Relaxed structures from a DFT study of Bi on Nb's site in Nb2O5 (C2/c)

They can include metastable forms and reference structures, such as a clean host or a free molecule. Learned potentials proposed many of the starting structures, and made any amorphous part.

A periodic cell (BiNb19O50), relaxed in r2SCAN with forces of up to 0.13 eV/Å left:
70
Lattice="6.3972 -7.3394 0.0298 -7.8231 -2.4465 5.3619 -4.9713 -7.3394 -5.4214" pbc="T T T"
Nb -3.54 -11.068 -4.071
O -5.387 -6.992 -4.075
Nb -0.709 -13.502 -4.047
Bi -3.521 -6.131 -3.992
O -1.739 -15.04 -3.395
O -1.744 -10.15 -3.397
O 2.057 -11.857 -2.894
O -4.262 -9.509 -2.906
O -0.696 -12.503 -2.513
O -7.1 -10.052 -2.548
O -0.741 -7.594 -2.525
O -3.232 -11.881 -2.011
O 3.172 -9.413 -1.984
O -3.258 -6.952 -1.998
Nb -4.296 -13.459 -1.362
O -6.052 -12.638 -1.407
Nb -1.448 -10.977 -1.377
Nb -4.273 -8.559 -1.358
Nb -7.833 -8.52 -1.376
O -6.041 -7.804 -1.351
Nb 2.168 -6.072 -1.354
Nb 2.127 -10.927 -1.306
O 0.341 -10.224 -1.336
Nb -1.389 -6.048 -1.317
O 0.379 -5.331 -1.328
O -2.442 -14.318 -0.69
O -8.843 -11.878 -0.734
O -2.449 -9.42 -0.706
O 3.948 -6.973 -0.68
O -2.453 -4.528 -0.704
O -5.038 -14.977 -0.383
O -4.972 -10.084 -0.207
O 1.43 -7.631 -0.205
O -4.973 -5.169 -0.217
O 1.426 -2.753 -0.187
O -7.794 -14.406 0.157
O -1.422 -11.933 0.189
O -7.821 -9.51 0.157
O -1.42 -7.066 0.187
O -1.422 -2.176 0.181
O -10.339 -10.236 0.605
O -3.957 -12.618 0.685
O -3.939 -7.707 0.667
O 2.456 -5.264 0.696
O -3.945 -2.802 0.667
O -6.753 -11.785 1.32
Nb -8.538 -11.05 1.318
Nb -4.969 -11.073 1.335
Nb -2.14 -8.622 1.348
O -6.744 -6.889 1.318
Nb -4.957 -6.16 1.315
Nb -8.503 -6.116 1.297
O -0.362 -4.44 1.338
O -0.351 -9.331 1.355
Nb 1.423 -8.573 1.354
Nb -2.142 -3.713 1.354
O -3.166 -10.153 1.995
O -9.512 -7.675 2.003
O -3.166 -5.255 1.991
O -5.691 -9.515 2.481
O 0.725 -7.023 2.46
O -5.685 -4.636 2.483
O -8.518 -5.152 2.844
O -2.131 -7.61 2.865
O -4.643 -6.983 3.362
O -4.652 -2.092 3.359
O -1.059 -10.24 4.043
Nb -2.837 -6.072 4.046
Nb -5.678 -3.631 4.012
Nb -2.84 -10.964 4.053

A periodic cell (BiNb19O50, charge +2), relaxed in r2SCAN with forces of up to 0.45 eV/Å left:
70
Lattice="6.3972 -7.3394 0.0298 -7.8231 -2.4465 5.3619 -4.9713 -7.3394 -5.4214" pbc="T T T"
Nb -0.804 -13.479 -4.057
Nb -3.534 -11.027 -4.086
O -5.514 -7.105 -4.083
Bi -3.653 -6.351 -4.095
O -1.774 -15.042 -3.365
O -1.727 -10.146 -3.401
O 2.87 -11.792 -2.965
O -4.26 -9.508 -2.913
O -0.797 -7.48 -2.641
O -0.663 -12.527 -2.513
O -7.106 -10.046 -2.522
O -3.178 -11.9 -1.993
O 3.168 -9.383 -1.96
O -3.302 -6.971 -2.039
O 0.441 -10.352 -1.496
O -6.067 -12.647 -1.396
Nb -1.447 -10.942 -1.44
Nb -7.843 -8.506 -1.38
Nb 2.127 -6.066 -1.371
O 0.321 -5.353 -1.356
Nb -4.312 -13.423 -1.295
Nb -4.311 -8.586 -1.338
O -6.054 -7.798 -1.34
Nb -1.434 -6.094 -1.284
Nb 2.222 -10.846 -1.095
O -8.852 -11.895 -0.74
O -2.414 -9.417 -0.732
O 3.91 -6.976 -0.695
O -2.469 -14.335 -0.612
O -2.433 -4.55 -0.6
O -5.071 -14.97 -0.349
O -4.952 -5.235 -0.309
O -4.969 -10.099 -0.207
O 1.405 -7.631 -0.2
O 1.413 -2.781 -0.23
O -7.804 -9.538 0.135
O -7.791 -14.424 0.168
O -1.344 -11.845 0.207
O -1.401 -7.098 0.207
O -1.449 -2.202 0.207
O -3.916 -12.547 0.638
O -10.321 -10.305 0.552
O -3.933 -7.729 0.651
O 2.429 -5.264 0.686
O -3.969 -2.807 0.668
Nb -8.447 -5.936 1.235
O -6.731 -11.833 1.341
Nb -8.484 -11.054 1.269
O -6.786 -6.898 1.31
Nb -4.967 -6.177 1.267
Nb -4.972 -11.046 1.371
O -0.356 -9.361 1.357
Nb -2.146 -8.646 1.362
Nb 1.358 -8.482 1.409
O -0.326 -4.469 1.403
Nb -2.085 -3.751 1.409
O -3.175 -10.152 2.02
O -3.19 -5.265 1.986
O -9.908 -7.382 2.182
O -5.701 -4.647 2.399
O -5.733 -9.505 2.457
O 0.693 -7.003 2.497
O -2.131 -7.625 2.87
O -8.515 -5.104 2.853
O -4.665 -6.994 3.347
O -4.666 -2.101 3.352
Nb -5.663 -3.669 3.941
Nb -2.854 -6.111 4.036
Nb -2.826 -10.945 4.105
O -1.031 -10.239 4.097

A periodic cell (BiNb19O50, charge -2), relaxed in r2SCAN with forces of up to 0.20 eV/Å left:
70
Lattice="6.3972 -7.3394 0.0298 -7.8231 -2.4465 5.3619 -4.9713 -7.3394 -5.4214" pbc="T T T"
Nb -0.752 -13.475 -4.056
Nb -3.536 -11.037 -4.061
O -5.617 -7.128 -4.146
Bi -3.631 -6.174 -4.06
O -1.8 -15.021 -3.359
O -1.697 -10.161 -3.421
O 2.009 -11.738 -2.88
O -4.21 -9.449 -2.916
O -0.653 -12.52 -2.474
O -7.085 -10.016 -2.547
O -0.742 -7.596 -2.521
O -3.199 -11.823 -2.038
O 3.184 -9.377 -1.974
O -3.225 -6.983 -1.809
Nb -4.318 -13.462 -1.38
O -6.045 -12.556 -1.444
Nb -1.444 -11.016 -1.366
Nb -7.816 -8.487 -1.373
Nb 2.142 -6.052 -1.372
Nb 2.107 -10.901 -1.304
O 0.328 -10.181 -1.303
Nb -4.245 -8.545 -1.32
O -6.02 -7.782 -1.338
Nb -1.438 -6.053 -1.303
O 0.364 -5.344 -1.312
O -8.79 -11.915 -0.809
O -2.438 -14.294 -0.679
O -2.423 -9.423 -0.671
O 3.914 -6.956 -0.707
O -2.453 -4.51 -0.679
O -5.072 -14.909 -0.534
O -4.944 -10.083 -0.189
O 1.434 -7.647 -0.237
O -4.956 -5.157 -0.209
O 1.434 -2.753 -0.204
O -7.77 -9.49 0.147
O -7.787 -14.402 0.173
O -1.39 -11.923 0.209
O -1.374 -7.053 0.233
O -1.428 -2.19 0.164
O -10.199 -10.322 0.508
O -3.943 -12.606 0.678
O -3.941 -7.717 0.722
O 2.41 -5.25 0.669
O -3.935 -2.774 0.723
O -6.73 -11.783 1.273
Nb -8.543 -11.04 1.312
Nb -2.116 -8.629 1.334
O -6.742 -6.876 1.326
Nb -4.963 -6.154 1.324
Nb -8.536 -6.135 1.339
O -0.356 -4.394 1.341
Nb -4.969 -11.075 1.357
O -0.335 -9.335 1.417
Nb 1.431 -8.531 1.357
Nb -2.155 -3.699 1.365
O -3.152 -10.14 2.014
O -3.138 -5.263 1.983
O -9.455 -7.627 2.079
O 0.729 -6.94 2.386
O -5.71 -9.5 2.458
O -5.646 -4.637 2.476
O -8.506 -5.094 2.846
O -2.129 -7.616 2.862
O -4.641 -6.979 3.363
O -4.646 -2.066 3.375
Nb -2.784 -6.086 4.035
Nb -5.643 -3.62 4.022
Nb -2.828 -10.929 4.073
O -1.029 -10.224 4.078

A periodic cell (BiNb19O50, charge -1, atomic moments summing to 0.9 μB), relaxed in r2SCAN:
70
Lattice="6.3972 -7.3394 0.0298 -7.8231 -2.4465 5.3619 -4.9713 -7.3394 -5.4214" pbc="T T T"
Nb -3.539 -11.06 -4.068
O -5.494 -7.07 -4.088
Nb -0.729 -13.499 -4.048
Bi -3.569 -6.146 -4.039
O -1.766 -15.038 -3.378
O -1.726 -10.161 -3.408
O 2.022 -11.797 -2.887
O -4.242 -9.49 -2.911
O -0.681 -12.512 -2.496
O -7.095 -10.041 -2.545
O -0.746 -7.6 -2.525
O -3.217 -11.858 -2.025
O 3.176 -9.401 -1.979
O -3.245 -6.973 -1.906
Nb -4.311 -13.46 -1.382
O -6.054 -12.601 -1.431
Nb -1.448 -10.995 -1.371
Nb -7.828 -8.508 -1.374
Nb 2.156 -6.072 -1.361
Nb 2.115 -10.92 -1.304
O 0.333 -10.206 -1.316
Nb -4.26 -8.55 -1.347
O -6.036 -7.8 -1.338
Nb -1.413 -6.053 -1.313
O 0.372 -5.345 -1.317
O -8.819 -11.904 -0.767
O -2.442 -14.31 -0.686
O -2.442 -9.426 -0.691
O 3.935 -6.971 -0.689
O -2.456 -4.523 -0.692
O -5.055 -14.952 -0.489
O -4.96 -10.087 -0.198
O 1.435 -7.648 -0.223
O -4.967 -5.168 -0.213
O 1.426 -2.764 -0.199
O -7.785 -14.415 0.165
O -1.409 -11.932 0.197
O -7.806 -9.505 0.153
O -1.402 -7.066 0.206
O -1.426 -2.186 0.176
O -10.276 -10.298 0.556
O -3.957 -12.622 0.677
O -3.941 -7.716 0.694
O 2.434 -5.263 0.682
O -3.941 -2.794 0.698
O -6.746 -11.787 1.296
Nb -8.545 -11.051 1.315
Nb -4.971 -11.079 1.34
Nb -2.134 -8.629 1.34
O -6.744 -6.887 1.323
Nb -4.96 -6.161 1.32
Nb -8.518 -6.131 1.313
O -0.361 -4.425 1.339
O -0.347 -9.339 1.379
Nb 1.424 -8.562 1.355
Nb -2.149 -3.712 1.362
O -3.163 -10.152 2.002
O -9.478 -7.652 2.045
O -3.155 -5.264 1.987
O 0.73 -6.983 2.413
O -5.701 -9.514 2.471
O -5.666 -4.645 2.483
O -8.513 -5.128 2.842
O -2.127 -7.617 2.862
O -4.639 -6.989 3.364
O -4.655 -2.084 3.365
Nb -2.817 -6.086 4.042
Nb -5.668 -3.629 4.018
Nb -2.84 -10.958 4.06
O -1.05 -10.238 4.057

A periodic cell (BiNb19O50, charge +1, atomic moments summing to 0.9 μB), relaxed in r2SCAN with forces of up to 0.44 eV/Å left:
70
Lattice="6.3972 -7.3394 0.0298 -7.8231 -2.4465 5.3619 -4.9713 -7.3394 -5.4214" pbc="T T T"
O -5.69 -7.256 -4.298
Nb -0.842 -13.463 -4.078
Nb -3.529 -11.004 -4.075
Bi -3.779 -6.4 -4.108
O -1.814 -15.028 -3.353
O -1.702 -10.153 -3.411
O 2.902 -11.771 -2.923
O -4.223 -9.471 -2.912
O -0.796 -7.497 -2.621
O -0.581 -12.56 -2.519
O -7.104 -10.023 -2.537
O -3.134 -11.895 -2.025
O 3.175 -9.352 -1.945
O -3.272 -6.999 -1.902
O 0.453 -10.366 -1.504
O -6.07 -12.62 -1.407
Nb -1.456 -10.986 -1.435
Nb -7.83 -8.481 -1.382
O -6.028 -7.789 -1.358
Nb 2.084 -6.053 -1.395
O 0.287 -5.347 -1.377
Nb -4.336 -13.464 -1.296
Nb -4.285 -8.588 -1.301
Nb -1.475 -6.116 -1.259
Nb 2.226 -10.843 -1.111
O -8.833 -11.91 -0.764
O -2.384 -9.44 -0.703
O 3.856 -6.962 -0.73
O -2.443 -14.314 -0.625
O -2.439 -4.563 -0.568
O -5.021 -14.963 -0.419
O -4.947 -5.23 -0.285
O -4.95 -10.103 -0.187
O 1.387 -7.634 -0.225
O 1.413 -2.768 -0.226
O -7.785 -9.523 0.126
O -7.767 -14.431 0.176
O -1.347 -11.879 0.204
O -1.451 -2.246 0.176
O -1.378 -7.091 0.254
O -10.279 -10.304 0.522
O -3.917 -12.547 0.632
O -3.931 -7.739 0.697
O 2.406 -5.258 0.663
O -3.962 -2.798 0.666
O -6.734 -11.825 1.319
Nb -8.509 -11.03 1.267
O -6.795 -6.893 1.328
Nb -4.973 -6.178 1.284
Nb -8.475 -5.957 1.279
Nb -4.983 -11.062 1.39
O -0.346 -9.374 1.38
Nb -2.137 -8.662 1.377
Nb 1.359 -8.469 1.397
O -0.318 -4.444 1.419
Nb -2.091 -3.754 1.413
O -3.174 -10.149 2.042
O -3.178 -5.277 1.995
O -9.91 -7.349 2.221
O -5.753 -9.492 2.431
O 0.686 -6.968 2.449
O -5.675 -4.647 2.411
O -2.125 -7.639 2.889
O -8.507 -5.051 2.85
O -4.656 -2.088 3.347
O -4.67 -6.991 3.357
Nb -2.842 -6.113 4.037
Nb -5.644 -3.648 3.951
Nb -2.821 -10.898 4.143
O -1.011 -10.221 4.07

A periodic cell (BiNb19O50, charge +2), relaxed in r2SCAN with forces of up to 0.61 eV/Å left:
70
Lattice="6.3972 -7.3394 0.0298 -7.8231 -2.4465 5.3619 -4.9713 -7.3394 -5.4214" pbc="T T T"
O -5.356 -6.981 -4.16
Nb -0.694 -13.502 -4.059
Nb -3.478 -11.013 -4.104
O -1.74 -15.041 -3.399
O -1.704 -10.147 -3.426
O -4.193 -9.433 -2.904
O -0.693 -12.515 -2.527
O -7.093 -10.02 -2.524
O -0.932 -7.569 -2.543
O -4.251 -5.324 -2.353
O -3.189 -11.826 -2.016
O 3.152 -9.525 -2.049
O -3.465 -6.584 -1.937
O 0.443 -10.334 -1.491
Nb -4.295 -13.33 -1.401
O -6.06 -12.572 -1.43
Nb -1.423 -10.948 -1.401
Nb -7.841 -8.492 -1.394
O -6.056 -7.754 -1.357
Nb -4.363 -8.648 -1.275
Nb 2.198 -6.103 -1.34
Nb -1.333 -6.003 -1.328
O 0.416 -5.312 -1.315
Nb 2.187 -10.905 -1.043
O -2.421 -9.375 -0.758
O -2.494 -14.304 -0.71
O -8.841 -11.869 -0.727
O 3.947 -7.007 -0.702
O -2.399 -4.509 -0.629
O -5.135 -14.907 -0.53
O -5.02 -10.121 -0.245
O 1.429 -7.655 -0.229
O 1.415 -2.752 -0.232
O -5.019 -5.143 -0.075
O -7.775 -14.393 0.167
O -1.433 -11.909 0.167
O -7.851 -9.481 0.16
O -1.417 -7.057 0.151
O -1.436 -2.188 0.183
O -3.996 -12.622 0.647
O -10.36 -10.283 0.58
O -3.933 -7.742 0.652
O 2.481 -5.252 0.688
O -3.957 -2.806 0.685
Bi -11.313 -8.575 1.132
O -6.747 -11.785 1.335
Nb -8.518 -11.029 1.287
O -0.338 -9.34 1.327
Nb -2.127 -8.613 1.334
O -6.766 -6.93 1.319
Nb -8.489 -6.105 1.251
Nb -4.962 -11.089 1.383
Nb 1.383 -8.47 1.404
Nb -4.966 -6.224 1.38
O -0.296 -4.418 1.414
Nb -2.066 -3.739 1.412
O -3.174 -10.157 1.976
O -9.579 -7.632 1.964
O -3.155 -5.245 2.007
O 0.7 -6.945 2.417
O -5.703 -9.516 2.467
O -5.708 -4.678 2.484
O -2.121 -7.596 2.842
O -8.532 -5.163 2.816
O -4.668 -2.068 3.343
O -4.621 -6.994 3.376
Nb -2.807 -10.991 4.047
O -1.052 -10.245 4.032
Nb -2.826 -6.072 4.047
Nb -5.664 -3.638 3.967

A periodic cell (BiNb47O120), relaxed in r2SCAN with forces of up to 0.22 eV/Å left:
168
Lattice="-12.7944 0 -0.0595 -3.5454 7.3394 -10.813 -3.5454 -7.3394 -10.813" pbc="T T T"
O -7.52 0.357 -20.276
O -10.274 -0.361 -19.625
O -12.791 0.271 -19.132
O -15.659 -0.264 -18.777
O -11.752 -2.089 -18.257
O -18.175 0.387 -18.262
Nb -9.952 -1.19 -17.587
Nb -6.395 -1.218 -17.561
O -8.164 -0.465 -17.565
Nb -16.307 1.287 -17.581
Nb -12.757 1.252 -17.597
O -14.54 2.007 -17.587
O -17.372 -2.081 -16.969
O -17.368 2.812 -16.965
O -10.966 0.358 -16.93
O -7.105 -2.739 -16.417
O -13.492 -0.284 -16.431
O -7.096 2.176 -16.417
O -9.942 -2.173 -16.054
O -16.342 0.275 -16.073
O -9.94 2.722 -16.047
O -12.463 -2.814 -15.567
O -12.457 2.079 -15.556
O -6.068 -0.36 -15.539
O -8.878 -4.447 -14.886
Nb -10.665 -3.717 -14.891
Nb -7.096 -3.725 -14.871
O -15.281 -1.995 -14.928
Nb -17.067 -1.276 -14.914
Nb -13.492 -1.282 -14.899
O -8.872 0.454 -14.887
Nb -10.659 1.18 -14.883
Nb -7.089 1.184 -14.886
O -15.274 2.893 -14.919
Nb -17.054 3.629 -14.912
Nb -13.485 3.624 -14.914
O -5.299 -2.809 -14.213
O -11.685 -0.365 -14.241
O -5.287 2.087 -14.213
O -11.682 4.526 -14.24
O -14.192 -4.592 -13.801
O -14.205 5.156 -13.758
O -7.815 -2.172 -13.722
O -14.211 0.27 -13.747
O -7.809 2.723 -13.721
O -17.059 -5.16 -13.394
O -10.65 -2.728 -13.36
O -17.057 -0.276 -13.391
O -10.651 2.164 -13.351
O -17.054 4.618 -13.383
O -13.173 -2.097 -12.86
O -13.174 2.801 -12.867
O -6.784 -4.53 -12.834
O -6.783 0.359 -12.841
O -6.782 5.255 -12.835
Nb -11.379 -6.077 -12.19
Nb -7.811 -6.07 -12.183
O -9.593 -5.347 -12.188
Nb -14.238 -3.676 -12.211
Nb -4.972 -3.622 -12.155
O -16.005 -2.86 -12.247
Nb -11.391 -1.181 -12.213
Nb -7.81 -1.18 -12.19
O -9.598 -0.461 -12.2
Nb -14.201 1.264 -12.22
Nb -4.979 1.265 -12.166
O -15.987 1.988 -12.222
Nb -11.375 3.711 -12.191
Nb -7.803 3.712 -12.189
O -9.588 4.436 -12.188
Nb -14.205 6.16 -12.228
Nb -4.982 6.164 -12.155
O -12.383 -4.534 -11.529
O -6.008 -2.085 -11.512
O -12.397 0.364 -11.547
O -6.002 2.806 -11.515
O -12.394 5.25 -11.544
O -14.979 -5.196 -11.224
O -14.915 -0.282 -11.051
O -14.922 4.588 -11.074
O -8.527 -2.723 -11.023
O -8.523 2.166 -11.027
O -8.528 7.06 -11.022
O -11.364 -7.064 -10.657
O -11.36 -2.149 -10.655
O -11.367 2.722 -10.658
O -4.958 -4.618 -10.624
O -4.972 0.28 -10.633
O -4.976 5.162 -10.635
O -13.899 -2.825 -10.161
O -13.889 2.077 -10.173
O -13.88 6.892 -10.213
O -7.501 -5.251 -10.145
O -7.496 -0.363 -10.145
O -7.494 4.528 -10.141
Nb -5.694 -6.161 -9.467
O -10.298 -4.434 -9.489
Nb -12.06 -3.667 -9.516
Nb -8.51 -3.707 -9.489
O -3.906 -1.983 -9.465
Nb -14.911 -1.27 -9.521
Nb -5.694 -1.264 -9.47
O -10.301 0.451 -9.495
Nb -12.085 1.176 -9.499
Nb -8.516 1.18 -9.494
O -3.901 2.904 -9.462
Nb -14.906 3.623 -9.533
Nb -5.689 3.622 -9.47
O -10.301 5.343 -9.489
Nb -12.086 6.072 -9.491
Nb -8.516 6.07 -9.491
Bi -14.893 -6.133 -9.445
O -13.058 -5.232 -8.806
O -6.712 -2.808 -8.816
O -13.109 -0.363 -8.848
O -6.714 2.083 -8.822
O -13.109 4.523 -8.849
O -2.917 -4.516 -8.313
O -9.233 -2.168 -8.324
O -2.837 0.276 -8.297
O -9.236 2.723 -8.334
O -2.834 5.178 -8.303
O -12.072 -2.709 -7.966
O -12.08 2.165 -7.965
O -5.685 -5.167 -7.93
O -5.683 -0.276 -7.938
O -5.68 4.614 -7.938
O -14.6 -2.073 -7.461
O -14.606 2.809 -7.476
O -8.206 -4.538 -7.44
O -8.203 0.36 -7.447
Nb -6.403 -3.637 -6.77
Nb -12.795 -1.173 -6.795
Nb -9.223 -1.18 -6.791
O -11.009 -0.451 -6.795
Nb -6.403 1.264 -6.773
Nb -2.831 1.267 -6.769
O -4.617 1.991 -6.769
Nb -12.801 3.709 -6.807
Nb -9.23 3.707 -6.798
O -11.017 4.439 -6.802
Nb -2.839 -3.59 -6.73
O -4.621 -2.881 -6.745
O -13.822 0.367 -6.151
O -7.425 -2.091 -6.123
O -7.424 2.808 -6.127
O -9.944 2.16 -5.65
O -9.946 -2.729 -5.633
O -3.55 -0.277 -5.6
O -12.793 -2.168 -5.267
O -12.798 2.726 -5.273
O -6.395 0.276 -5.242
O -8.916 -0.363 -4.75
O -2.522 -2.805 -4.715
O -2.526 2.083 -4.718
O -5.329 -1.991 -4.069
Nb -7.119 -1.267 -4.076
Nb -3.55 -1.254 -4.062
O -11.73 0.454 -4.108
Nb -13.514 1.181 -4.105
Nb -9.945 1.189 -4.106
O -1.744 -0.359 -3.392
O -8.133 2.081 -3.429
O -4.27 0.283 -2.907
O -7.105 -0.281 -2.544
O -9.626 0.356 -2.067
O -12.443 -0.461 -1.415
O -2.468 0.364 -0.703

A periodic cell (BiNb47O120, charge +2), relaxed in r2SCAN:
168
Lattice="-12.7944 0 -0.0595 -3.5454 7.3394 -10.813 -3.5454 -7.3394 -10.813" pbc="T T T"
O -7.657 0.26 -20.282
O -10.312 -0.354 -19.613
O -12.812 0.276 -19.131
O -15.722 -0.12 -18.884
O -18.23 0.388 -18.29
O -11.76 -2.082 -18.248
Nb -9.961 -1.196 -17.575
Nb -12.773 1.242 -17.597
O -14.571 1.995 -17.582
Nb -6.422 -1.263 -17.532
O -8.174 -0.476 -17.549
Nb -16.33 1.264 -17.54
O -17.373 -2.07 -16.958
O -10.973 0.367 -16.931
O -17.324 2.819 -16.853
O -7.052 2.14 -16.5
O -7.115 -2.758 -16.401
O -13.497 -0.274 -16.42
O -9.917 2.748 -16.058
O -9.949 -2.166 -16.031
O -16.319 0.259 -16.05
O -12.431 2.084 -15.564
O -12.472 -2.804 -15.547
O -6.055 -0.353 -15.538
O -8.893 -4.447 -14.862
Nb -10.682 -3.699 -14.87
O -15.292 -2.005 -14.912
Nb -17.086 -1.295 -14.888
Nb -13.521 -1.284 -14.889
O -8.85 0.481 -14.903
Nb -10.634 1.2 -14.904
Nb -7.065 1.213 -14.917
O -15.215 2.877 -14.867
Nb -16.959 3.621 -14.862
Nb -13.424 3.64 -14.927
Nb -7.119 -3.737 -14.837
O -5.31 -2.817 -14.186
O -11.675 -0.355 -14.235
O -5.276 2.113 -14.21
O -11.668 4.544 -14.243
O -14.179 -4.594 -13.753
O -7.789 2.749 -13.759
O -14.207 5.171 -13.806
O -7.818 -2.163 -13.709
O -14.198 0.278 -13.734
O -17.07 -5.158 -13.36
O -17.063 -0.277 -13.379
O -10.638 2.175 -13.365
O -17.041 4.652 -13.36
O -10.66 -2.727 -13.328
O -6.784 0.371 -12.853
O -13.155 2.825 -12.866
O -6.802 -4.523 -12.807
O -13.176 -2.097 -12.847
O -6.779 5.274 -12.841
Nb -11.39 -1.097 -12.288
Nb -14.203 6.138 -12.265
Nb -11.407 -6.06 -12.177
Nb -7.849 -6.042 -12.155
O -9.621 -5.318 -12.169
Nb -14.239 -3.665 -12.17
O -16.008 -2.866 -12.231
Nb -7.796 -1.162 -12.186
O -9.599 -0.435 -12.216
Nb -14.209 1.305 -12.226
Nb -4.983 1.268 -12.164
O -15.999 2.015 -12.237
Nb -11.355 3.716 -12.19
Nb -7.789 3.712 -12.205
O -9.572 4.447 -12.197
Nb -4.971 -3.623 -12.129
Nb -4.98 6.189 -12.144
O -12.398 0.388 -11.553
O -6.019 -2.087 -11.508
O -6.003 2.814 -11.516
O -12.384 5.264 -11.537
O -12.411 -4.531 -11.445
O -15.011 -5.188 -11.164
O -14.914 4.582 -11.096
O -8.556 -2.704 -11.007
O -14.937 -0.221 -11.045
O -8.52 2.173 -11.043
O -8.544 7.07 -11.019
O -11.355 -7.071 -10.667
O -11.352 2.74 -10.655
O -4.949 -4.616 -10.587
O -11.31 -2.033 -10.63
O -4.979 0.287 -10.628
O -4.99 5.169 -10.636
O -13.864 6.865 -10.254
O -13.882 -2.723 -10.201
O -13.879 2.103 -10.171
O -7.545 -5.236 -10.14
O -7.496 -0.353 -10.142
O -7.498 4.535 -10.146
Nb -12.026 -3.439 -9.586
Bi -15.039 -6.337 -9.515
Nb -5.803 -6.124 -9.475
O -10.363 -4.413 -9.461
Nb -8.565 -3.661 -9.464
O -3.899 -1.974 -9.471
Nb -5.694 -1.252 -9.462
Nb -14.931 -1.195 -9.514
O -10.296 0.476 -9.484
Nb -12.08 1.203 -9.485
Nb -8.512 1.202 -9.499
O -3.894 2.92 -9.455
Nb -14.901 3.642 -9.536
Nb -5.682 3.63 -9.469
O -10.302 5.332 -9.458
Nb -12.062 6.058 -9.508
Nb -8.507 6.063 -9.494
O -6.725 -2.808 -8.828
O -13.108 -0.327 -8.827
O -6.708 2.09 -8.82
O -13.105 4.55 -8.837
O -13.464 -4.909 -8.619
O -14.884 -4.444 -8.419
O -9.245 -2.143 -8.315
O -2.847 0.32 -8.292
O -9.231 2.739 -8.331
O -2.834 5.199 -8.314
O -12.073 2.187 -7.95
O -5.659 -5.182 -7.928
O -12.073 -2.645 -7.944
O -5.683 -0.278 -7.924
O -5.691 4.624 -7.937
O -14.602 2.832 -7.463
O -8.183 -4.537 -7.433
O -14.607 -2.006 -7.43
O -8.197 0.378 -7.442
O -4.523 -3.012 -6.897
Nb -6.413 -3.628 -6.788
Nb -12.776 -1.129 -6.76
Nb -9.212 -1.144 -6.773
O -10.991 -0.415 -6.759
Nb -6.403 1.286 -6.77
Nb -2.829 1.303 -6.752
O -4.616 2.009 -6.754
Nb -12.793 3.72 -6.788
Nb -9.234 3.713 -6.793
O -11.019 4.465 -6.792
Nb -2.739 -3.476 -6.526
O -7.391 -2.075 -6.139
O -13.818 0.397 -6.132
O -7.43 2.818 -6.114
O -9.919 -2.728 -5.653
O -3.538 -0.274 -5.596
O -9.953 2.172 -5.636
O -12.8 -2.154 -5.241
O -6.389 0.296 -5.236
O -12.798 2.748 -5.244
O -2.527 -2.792 -4.72
O -8.903 -0.354 -4.745
O -2.535 2.087 -4.693
O -5.315 -1.985 -4.099
Nb -7.106 -1.23 -4.068
O -11.73 0.464 -4.079
Nb -13.509 1.206 -4.087
Nb -9.948 1.205 -4.091
Nb -3.586 -1.154 -4.003
O -1.743 -0.342 -3.379
O -8.141 2.087 -3.408
O -4.319 0.33 -2.921
O -7.091 -0.266 -2.531
O -9.623 0.355 -2.06
O -12.426 -0.444 -1.372
O -2.503 0.378 -0.719
